Compound & Symmetry & System & Theory & Remark & Result & experimental value \\
\hline
Ba$_2$TiNbO$_6$ & No. 123 & - & MACE-MPA-0 (machine-learned potential) & - & elastic constant C44 85.17 GPa & - \\
GeSi5N8 & Pm & +0.8% uniaxial strain along [100] & PBE & - & longest distance from Si to its first shell of neighbours 1.769 Å; mean transverse strain -0.212 % & - \\
SiGe$_3$ & No. 187 & ε_[1$\bar{1}$00] = +2%, uniaxial & PBEsol & - & energy relative to the unstrained cell 3.725 meV/atom; uniaxial stress, positive in tension 2.635 GPa & - \\
Bi$_3$AsO$_7$ & No. 2 & - & LDA & - & hole mass (harmonic mean over directions) 1.827 m_e & - \\
WMoS$_2$Se$_2$ & No. 187 & ε$_{biax}$ = +1.5% in the (0001) plane & rev-vdW-DF2 & - & volume 20 Å³ per atom & - \\
PbSrTi2O6 & P4/mmm & at 5 GPa & WC & - & hole mass (harmonic mean over directions) 0.478 m_e & - \\
ZrTi$_2$N$_3$ & No. 71 & - & LAK & - & density of states within about 0.2 eV of the Fermi level 0.394 states/eV per atom & - \\
WMo & No. 65 & with the lattice vectors of NbMo & PBE & - & mean distance to the nearest neighbour 2.780 Å; mean distance from the W site to its 8 nearest neighbours 2.795 Å & - \\
BaMgBiCl & No. 129 & at p = 0.5 GPa & PBEsol & - & density of states within about 0.2 eV of the Fermi level 0.283 states/eV per atom & - \\
TiAsCl & P3m1 & -0.5% biaxial strain in the (0001) plane & PBE+D3(BJ) & without LO-TO splitting & top optical phonon 321 cm⁻¹ & - \\
Pb2ZrSnO6 & Amm2 & -2% biaxial strain in the (100) plane & r2SCAN & doubtful & mean electron mass 0.36 electron masses & - \\
BaCdAs2O7 & P-1 & -1.5% biaxial strain in the (001) plane & HSE06@PBE & - & calculated smallest direct gap 4.483 eV & - \\
HfSeTe & - & free-standing 2D crystal & PBE & - & mean in-plane Young's modulus of the sheet 53.78 N/m & - \\
Bi$_5$As$_3$ & No. 160 & with the lattice vectors of Sb$_5$As$_3$ & PBE & - & mean distance to the nearest neighbour 2.842 Å; mean distance from the Bi site to its first shell of neighbours 3.041 Å & - \\
zirconium nitride (ZrN) & No. 187 & - & PW91 & - & density of states within about 0.2 eV of the Fermi level 0.772 states/eV per atom & - \\
VF2 & P42/mnm & +0.5% biaxial strain in the (001) plane & MACE-MPA-0 (machine-learned potential) & - & lowest optical phonon at the zone centre (negative if imaginary) 72.24 cm⁻¹ & - \\
Mn$_6$ZnAlC$_2$ & No. 123 & - & MACE-MPA-0 (machine-learned potential) & - & volume 11 Å³ per atom & - \\
zirconia (ZrO$_2$) & No. 68 & with the lattice vectors of TiO$_2$ & SCAN & doubtful & hole mass (harmonic mean over directions) 1.078 m_e & - \\
Al$_4$As$_3$Sb & No. 160 & ε$_{biax}$ = +3.6% in the (10$\bar{1}$0) plane & PBEsol & - & volume 26 Å³ per atom & - \\
NaBiZr$_2$O$_6$ & No. 146 & under biaxial strain of +2% in the (10$\bar{1}$0) plane, other dimensions fixed & r2SCAN & - & mean distance to the nearest neighbour 2.124 Å; shortest distance from Zr to its first shell of neighbours 2.020 Å; longest distance from Zr to its first shell of neighbours 2.273 Å & - \\
FeMn$_3$ & No. 221 & - & PBE & doubtful & bulk modulus 284 GPa & - \\
InGaPAs & R3m & +0.75% uniaxial strain along [0001] & r2SCAN & - & volume 24 Å³ per atom & - \\
La$_3$FeAl$_2$O$_9$ & No. 123 & under biaxial strain of +2% in the (110) plane, other dimensions fixed & SevenNet-0 (machine-learned potential) & - & energy relative to the unstrained cell 11.67 meV/atom; mean in-plane stress, positive in tension 7.814 GPa & - \\
BaGa2H2 & P-3m1 & +3% uniaxial strain along [0001] & PBEsol & - & volume 17 Å³ per atom & unstrained BaGa2H2 (P-3m1): volume 17.40 Å³/atom (diffraction) \\
TaNi$_3$GeSi$_3$ & No. 6 & - & PBE & - & density of states within about 0.2 eV of the Fermi level 0.416 states/eV per atom & - \\
2H-SnS2 & P-3m1 & +3% biaxial strain in the (0001) plane & PBE+D3(BJ) & doubtful & mean electronic relative permittivity 8.792 & unstrained SnS2 (P-3m1): electronic permittivity 5.7 (along c, infrared reflectivity) \\
Y$_2$GaSn$_2$As & No. 38 & under uniaxial strain of -2.4% in the [100] direction, other dimensions fixed & PBE & - & mean distance to the nearest neighbour 2.953 Å; shortest distance from Y to its first shell of neighbours 2.920 Å; longest distance from Y to its first shell of neighbours 3.421 Å & - \\
hexagonal Laves phase TaCr$_2$ & - & - & PET-OMAD-S (machine-learned potential) & - & volume 13 Å³ per atom & volume 14.11 Å³/atom (diffraction) \\
NbPF & No. 187 & - & PET-MAD-S 1.6 (machine-learned potential) & doubtful: it includes the strain energy of another functional's geometry & energy of formation -1.2 eV per atom & - \\
TiMoAl & No. 156 & - & PBE & - & density of states within about 0.2 eV of the Fermi level 0.757 states/eV per atom; mean Fermi velocity 3.116 10⁵ m/s & - \\
MoFe$_2$B$_4$ & No. 71 & - & PET-OMat-S (machine-learned potential) & - & volume 8 Å³ per atom & volume 8.47 Å³/atom (diffraction) \\
LaOs3Pb2 & P6/mmm & - & PBE & - & density of states within about 0.2 eV of the Fermi level 1.288 states/eV per atom; spin polarisation near the Fermi level -3.09 %; largest spin moment on one atom 0.113 μB & - \\